First-principles data

La8NiRh5 (space group I-4, tetragonal) by r²SCAN, Reuss's bound at 300 K -> r2SCAN Reuss-averaged bulk modulus at 300 K 56.8 GPa
ZnAl2S4 (space group I-4) by r²SCAN, Reuss's bound at 300 K -> r2SCAN Reuss-averaged bulk modulus at 300 K 50.3 GPa
RbBaSb (space group P63/mmc, hexagonal) by r²SCAN, Reuss's bound at 300 K -> r2SCAN Reuss-averaged bulk modulus at 300 K 21.3 GPa
WC-type VN by r²SCAN, Reuss's bound at 300 K -> r2SCAN Reuss-averaged bulk modulus at 300 K 341.5 GPa [experiment: VN (Fm-3m): bulk modulus = 267.7 GPa (film, from elastic constants measured by line-focus acoustic microscopy)]
Tm2BeB3C2 (space group Pmc21, orthorhombic) by r²SCAN, Reuss's bound at 300 K -> r2SCAN Reuss-averaged bulk modulus at 300 K 161.5 GPa
B20 MnSi (space group P213) by r²SCAN, Reuss's bound at 300 K -> r2SCAN Reuss-averaged bulk modulus at 300 K 169.5 GPa [experiment: bulk modulus = 164 GPa]
NaC6 (space group P6/mmm) by r²SCAN+rVV10, Reuss's bound at 300 K -> r2SCAN Reuss-averaged bulk modulus at 300 K 37.9 GPa